Calculated properties

Cs₂Pd₃Se₄ (Fmmm) by DFT (r2SCAN) → theoretical band gap 1.2 eV
LiSr₄GdAg₆(AsO₄)₆ (P-1) by hybrid DFT (HSE06) → theoretical band gap 3.1 eV
Ga₄Sb₃S₄ (C2), spin-restricted by r2SCAN+D4 → theoretical band gap 1.1 eV
BaMg₂₀B₃₂ (P-6m2), spin-restricted by DFT (r2SCAN) → theoretical band gap 0.0 eV
CoSc₁₀AlTa₂Nb₁₀O₄₈ (P1) by DFT (r2SCAN) → theoretical band gap 1.3 eV
YMgO (Cmce) by DFT (r2SCAN) → theoretical band gap 0.0 eV
CsCuThTe₃ (Cmcm) by hybrid DFT (HSE06) → theoretical band gap 1.8 eV
smirnite (Bi₂O₂(TeO₃)) by DD-r2SCANH with spin-orbit coupling → theoretical band gap 3.6 eV; vs experimental value: band gap = 3.21 eV